{"formula": "Mg2GaSbO6", "sg": "R3", "xc": "HSE06 hybrid DFT", "calculated band-gap energy [eV]": 4.55}
{"formula": "tetragonal AgHg2AsI2", "sg": "I-42d", "xc": "HSE06 hybrid DFT", "calculated band-gap energy [eV]": 0.92}
{"formula": "trigonal AlSnO3", "sg": "P-31m", "xc": "r2SCAN+rVV10", "calculated band-gap energy [eV]": 2.69}
{"formula": "monoclinic LaAcI2Br4", "sg": "Pm", "xc": "HSE06 hybrid DFT", "calculated band-gap energy [eV]": 4.17}
{"formula": "Li4BN2(N3)", "sg": "P4/mmm", "xc": "r2SCAN meta-GGA", "calculated band-gap energy [eV]": 3.54}
{"formula": "monoclinic BaI2·2H2O", "sg": "C2/c", "xc": "r2SCAN meta-GGA", "calculated band-gap energy [eV]": 4.45}
{"formula": "BaPt(CN)4", "sg": "P4/mmm", "xc": "r2SCAN+rVV10", "calculated band-gap energy [eV]": 2.59}
{"formula": "monoclinic CsBiO2", "sg": "C2/c", "xc": "DD-r2SCANH with spin-orbit coupling", "calculated band-gap energy [eV]": 4.30}
{"formula": "hexagonal K2AuSb", "sg": "P6_3/mmc", "xc": "HSE06 hybrid DFT", "calculated band-gap energy [eV]": 0.00}
{"formula": "orthorhombic InI (indium(I) iodide)", "sg": "Cmcm", "xc": "HSE06 hybrid DFT", "calculated band-gap energy [eV]": 1.70}
{"formula": "monoclinic CdGe(PO4)2", "sg": "C2/m", "xc": "GW (G₀W₀@r2SCAN)", "calculated band-gap energy [eV]": 6.08}
{"formula": "tetragonal Cd2GeSiAs4", "sg": "I-4", "xc": "HSE06 hybrid DFT", "calculated band-gap energy [eV]": 1.01}
{"formula": "trigonal Rb3IF2", "sg": "P-3m1", "xc": "r2SCAN+rVV10", "calculated band-gap energy [eV]": 3.34}
{"formula": "pyrite-type ZnSe2", "sg": "Pa-3", "xc": "DD-r2SCANH with spin-orbit coupling", "calculated band-gap energy [eV]": 1.67}
{"formula": "PbSb2S4", "sg": "R-3m", "xc": "HSE06 hybrid DFT", "calculated band-gap energy [eV]": 0.96, "lab value": "PbSb2S4 (zinkenite, orthorhombic): band gap = 1.38 eV (77 K, photoconductivity spectra)"}
{"formula": "orthorhombic SbOF (antimony(III) oxyfluoride)", "sg": "Pbcm", "xc": "HSE06 hybrid DFT", "calculated band-gap energy [eV]": 4.62}
{"formula": "hexagonal SrMg2N2", "sg": "P6_3/mmc", "xc": "DD-r2SCANH with spin-orbit coupling", "calculated band-gap energy [eV]": 3.36}
{"formula": "orthorhombic ThCoP", "sg": "Pnma", "xc": "r2SCAN meta-GGA", "calculated band-gap energy [eV]": 0.00}
{"formula": "tetragonal Au3TaTe4", "sg": "I-42m", "xc": "HSE06 hybrid DFT", "calculated band-gap energy [eV]": 0.07}
{"formula": "monoclinic BrCl3 (bromine trichloride)", "sg": "P2_1", "xc": "HSE06+D3", "calculated band-gap energy [eV]": 3.02}
{"formula": "orthorhombic CaY2H4O2", "sg": "Imm2", "xc": "r2SCANh", "calculated band-gap energy [eV]": 2.14}
{"formula": "Bi2TaO5F", "sg": "Pca21", "xc": "r2SCAN meta-GGA", "calculated band-gap energy [eV]": 3.04}
{"formula": "BiCdO2I", "sg": "Cmcm", "xc": "HSE06 hybrid DFT", "calculated band-gap energy [eV]": 2.37, "lab value": "BiCdO2I (alloy, I4/mmm): band gap = 2.52 eV (nanostructure, optical absorption edge)"}
{"formula": "monoclinic BaTaVO6", "sg": "Pc", "xc": "DD-r2SCANH with spin-orbit coupling", "calculated band-gap energy [eV]": 4.38}
{"formula": "hexagonal ZrPtGa", "sg": "P-62m", "xc": "r2SCAN meta-GGA", "calculated band-gap energy [eV]": 0.00}
{"formula": "monoclinic TlAsS3", "sg": "P2_1/c", "xc": "r2SCAN meta-GGA", "calculated band-gap energy [eV]": 1.21}
{"formula": "tetragonal Ti2CrFe4Be", "sg": "P4/mmm", "xc": "DFT (PBEsol)", "calculated band-gap energy [eV]": 0.00}
{"formula": "tetragonal Na2LiAlF6", "sg": "I4_1/acd", "xc": "PBE0", "calculated band-gap energy [eV]": 9.80}
{"formula": "triclinic Tl2V4O10(TeO3)", "sg": "P1", "xc": "HSE06 hybrid DFT", "calculated band-gap energy [eV]": 2.76}
{"formula": "rhombohedral Ba2CuO2F", "sg": "R-3m", "xc": "HSE06 hybrid DFT", "calculated band-gap energy [eV]": 3.85}
{"formula": "monoclinic NaSbP2S6", "sg": "Pc", "xc": "HSE06 hybrid DFT", "calculated band-gap energy [eV]": 2.25}
{"formula": "chalcopyrite zinc germanium arsenide", "case": "start: r²SCAN", "xc": "GW (G₀W₀@r2SCAN)", "calculated band-gap energy [eV]": 1.02, "lab value": "band gap = 1.15 eV (chalcopyrite, 300 K)"}